crystal & space group & method & bulk modulus B [GPa] & observed \\
\hline
Cu$_2$SiO$_3$ & No. 44 & DFT (r2SCAN) & 80 & - \\
CsMgPO4·6H2O & F-43m & DFT (r2SCAN) & 50 & - \\
Pb$_2$MgTeO$_6$ & No. 225 & DFT (r2SCAN) & 138 & - \\
Al$_3$BN$_4$ & No. 8 & DFT (r2SCAN) & 230 & - \\
tetragonal SZO & - & DFT (r2SCAN) & 155 & SrZrO3 (Pnma): bulk modulus 157 GPa (powder, quoted from McKnight et al. and Knight and Bull) \\
cubic titanium disulfide & No. 227 & DFT (r2SCAN) & 54 & TiS2 (P-3m1): bulk modulus 45.9 GPa (by x-ray diffraction under pressure) \\
Ca$_2$Bi$_2$O$_7$ (calcium bismuth oxide) & No. 74 & DFT (r2SCAN) & 121 & - \\
Rh$_6$Sn$_4$B (rhodium tin boride) & No. 194 & DFT (r2SCAN) & 162 & - \\
Ca$_{11}$Si$_4$O$_{18}$S & No. 139 & DFT (r2SCAN) & 109 & - \\
PbS & Pm-3m & DFT (r2SCAN) & 63 & PbS (Fm-3m): bulk modulus 52.9 GPa \\
hexagonal Ge2Sb2Te5 & P-3m1 & r²SCAN+rVV10 & 35 & bulk modulus 44 GPa (trigonal, Birch-Murnaghan fit) \\
ordered BaZr$_{0.25}$Ti$_{0.75}$O$_3$ & No. 107 & DFT (r2SCAN) & 147 & - \\
Pd$_8$Se (palladium selenide) & No. 139 & DFT (r2SCAN) & 169 & - \\
BaNb$_2$O$_6$ (barium metaniobate) & No. 51 & DFT (r2SCAN) & 141 & - \\
TiP$_2$O$_6$F$_2$ & No. 164 & r²SCAN+rVV10 & 23 & - \\
Sr3ZnTa2O9 & P-3m1 & DFT (r2SCAN) & 162 & - \\
intermetallic BaZnBi$_2$ & No. 139 & r²SCAN+rVV10 & 37 & - \\
ordered Mg$_{0.75}$Hg$_{0.25}$ & No. 194 & DFT (r2SCAN) & 50 & - \\
cubic BaBiO3 & Fm-3m & DFT (r2SCAN) & 121 & BaBiO3 (C2/m): bulk modulus 157 GPa (high-pressure X-ray diffraction) \\
AgSn$_2$(PO$_4$)$_3$ & No. 167 & DFT (r2SCAN) & 138 & - \\
La$_5$Ge$_3$ (lanthanum germanide) & No. 193 & DFT (r2SCAN) & 52 & - \\
Sr$_3$MgSb$_2$O$_9$ & No. 164 & DFT (r2SCAN) & 145 & - \\
PbZrO$_3$ (PZO) & No. 140 & DFT (r2SCAN) & 163 & PbZrO3 (orthorhombic perovskite, Pbam): bulk modulus 154 GPa \\
VMnAs & P4/nmm & DFT (r2SCAN) & 113 & - \\
intermetallic Zr$_6$Ir$_7$Ga$_{16}$ & No. 225 & DFT (r2SCAN) & 167 & - \\
LaGe$_3$ (lanthanum germanide) & No. 166 & DFT (r2SCAN) & 70 & - \\
beta-Ni2As2O7 & C2/m & r²SCAN+U & 131 & - \\
BaTi2O5 & Pnma & DFT (r2SCAN) & 99 & - \\
BiTa$_2$O$_6$F & No. 74 & DFT (r2SCAN) & 144 & - \\
Ge2As2Se5 & P-3m1 & r²SCAN+rVV10 & 41 & - \\
Ba$_4$SnF$_{10}$ (barium tin fluoride) & No. 87 & DFT (r2SCAN) & 64 & - \\
tetragonal diiron boride & - & DFT (r2SCAN) & 230 & bulk modulus 235 GPa (powder, X-ray diffraction in a diamond anvil cell) \\